Calculated properties

We ran DFT-PBE on NiPtGe2 [Pmn21, #31] and found that its cell parameter a is 3.640 Å, its lattice parameter b is 5.588 Å, its lattice parameter c is 6.056 Å, its mass per unit volume is 10.76 g cm⁻³, its ⟨d_NN⟩ is 2.448 Å and its mean Ni–neighbor distance (10 nearest neighbors) is 2.684 Å.
We ran DFT-PBEsol on vanadium dioxide(R) and found that its cell parameter a is 4.539 Å, its lattice parameter c is 2.807 Å, its mass per unit volume is 4.763 g cm⁻³, its ⟨d_NN⟩ is 1.907 Å and its mean V–neighbor distance (6 nearest neighbors) is 1.911 Å. When it is measured, a = 4.53, c = 2.869 Å (rutile, tetragonal high-temperature phase) and the density is 4.65 g/cm³ (C4 (rutile type)).
When GaAlIn2P2As2 [Pm, #6] (superlattice with a 1 + 1 repeat) is calculated with DFT (LDA), the conduction-band effective mass is 0.06 m_0.
We ran DFT-PBEsol on Ca2N (dicalcium nitride) [R-3m, #166] and found that its calculated E_gap is 0.0 eV.
We ran DFT (LDA) on Ag (silver) [Fm-3m, #225] and found that its orientationally averaged unscreened plasma frequency is 8.956 eV and its ρ_0λ averaged over transport directions is 8.669 10⁻¹⁶ Ω m². Experimentally, Ag (Fm-3m) has a plasma energy of 8.9 eV (Drude fit to optical data).
We ran SevenNet-0+D3(BJ) (machine-learned potential) on TaCuO3 [R-3c, #167] and found that its compression modulus is 218 GPa.
When CoNiGeSi [P21/m] (1 + 1 superlattice) is calculated with DFT-PBE, the near-Fermi-level density of states (DOS, window half-width ≈ 0.4 eV) is 0.441 states/eV per atom.
When V4C2AsP [P-3m1, #164] (superlattice with a 2 + 2 repeat) is calculated with DFT (r2SCAN), the mass per unit volume is 6.067 g cm⁻³, the ⟨d_NN⟩ is 2.168 Å, the cell parameter a is 3.088 Å, the lattice parameter c is 22.11 Å, the mean As–neighbor distance (6 nearest neighbors) is 2.531 Å and the mean P–neighbor distance (6 nearest neighbors) is 2.415 Å.
We ran LAK on Si6GeCSn4 [Pm, #6] (superlattice with a 1 + 1 repeat) and found that its near-Fermi-level density of states (DOS, window half-width ≈ 0.4 eV) is 0.157 states/eV per atom.
When NaLiTaNbO6 [R3] (1 + 1 superlattice) is calculated with DFT-PBE, the mean atomic volume is 12 A^3/atom.
When GaIn3As2P2 [Pm, #6] (superlattice with a 2 + 2 repeat) is calculated with PET-OMat-S (machine-learned potential), the mean atomic volume is 27 A^3/atom.
When RbSnBr3 (rubidium tin bromide) [Pm-3m, #221] is calculated with DFT-PBE, the directional harmonic mean hole mass ⟨1/m_h*⟩⁻¹ is 0.057 m_0.
We ran MACE-MPA-0 (machine-learned potential) on Nb2Ta2AsP3 [Pm, #6] (superlattice with a 2 + 2 repeat) and found that its mean atomic volume is 16 A^3/atom.
We ran PBE+D3 on a 2D slab of BiSbSeTe2 and found that its calculated E_gap is 0.8 eV.
When GaAlP2 [P-4m2, #115] (superlattice with a 4 + 4 repeat) is calculated with GLLB-SC, the conduction-band effective mass is 0.39 m_0.
We ran DFT-PBE on cubic perovskite barium titanate and found that its conduction-band effective mass is 0.59 m_0. Experiment gives BaTiO3 (phase not stated) an electron mass of 10 m_e (smallest effective mass, slightly oxygen-deficient).
When GaInAlP2As [Pmm2, #25] (superlattice with a 2 + 2 repeat) is calculated with MS2, the conduction-band effective mass is 0.23 m_0.
When SrCaNCl [R3m] is calculated with PBE+D3(BJ), the conduction-band effective mass is 0.64 m_0.
When MnCoRu2O6 [R3] (1 + 1 superlattice) is calculated with DFT-PBE (remark: not the ground state; doubtful), the calculated E_gap is 0.0 eV.
When a 2D slab of Sb2SeTe2 (bilayer, one layer rotated by 180°, Te directly above Se) is calculated with MS2 (remark: doubtful), the ionization energy is 5.4 eV.
When WTaN2 [P3m1, #156] is calculated with DFT (LDA), the near-Fermi-level density of states (DOS, window half-width ≈ 0.4 eV) is 0.626 states/eV per atom.
When anti-CdI2-type silver subfluoride is calculated with SCAN, the near-Fermi-level density of states (DOS, window half-width ≈ 0.4 eV) is 0.112 states/eV per atom.
When Co4Ru [C2/m, #12] is calculated with DFT (r2SCAN), the calculated E_gap is 0.0 eV.
We ran DFT-PBEsol on TiTa2VC2 [Pm] and found that its near-Fermi-level density of states (DOS, window half-width ≈ 0.4 eV) is 0.494 states/eV per atom.